Crystal & Symmetry & Case & Functional & V/N [Å^3/atom] & experimental value \\
\hline
PSF$_{3}$ & Pmn2$_{1}$ & under an applied pressure of 0.5 GPa & PET-MAD-S 1.6+D3(BJ) (machine-learned potential) & 17.0 & - \\
ordered Sr$_{0.5}$Ca$_{0.5}$BiO$_{3}$ & R3 & - & rev-vdW-DF2 & 15.9 & - \\
NbV$_{2}$Au$_{9}$ & P$\bar{3}$m1 & - & HSEsol & 17.2 & - \\
AlSb & P6$_{3}$/mmc & +1% equibiaxial strain in (0001) & r2SCAN & 23.5 & unstrained AlSb (F-43m): volume = 28.86 Å³/atom (diffraction) \\